formula  symmetry  case  functional  calculated electronic band gap [eV]  experiment
orthorhombic CdZn3S2Se2  Amm2  -  DD-PBE0  2.31  -
orthorhombic Mo2SiGe  Cmmm  -  r2SCAN+rVV10  0.00  -
rhombohedral Cu2TeF6  R-3  -  B3PW91  2.05  -
rhombohedral Mg2HgZnSe4  R3m  -  HSE06 hybrid DFT  1.47  -
rhombohedral In3GaAsSb3  R3m  in the In3GaPSb3 lattice  r2SCAN meta-GGA  0.00  -
monoclinic NaAgO2  C2/c  -  AM05  1.11  -
monoclinic ScAlTe3  P2_1/m  -  HSE06 hybrid DFT  1.71  -
orthorhombic TiMoRuPt  Pmmm  -  HSE12s+SOC  0.00  -
tetragonal WAu6Sn  P4/mmm  -  r2SCAN meta-GGA  0.00  -
chalcopyrite CdGeAs2  I-42d  +3.6% shear strain between [001] and [110]  DFT-LDA  0.00  unstrained CdGeAs2 (I-42d): band gap = 0.53 eV
wolframite-type ScTaO4  -  -2% uniaxial deformation along [010]  GW (G₀W₀@HSE06)  6.48  -
cubic AlTaO4  F-43m  -  HSE06 hybrid DFT  6.45  -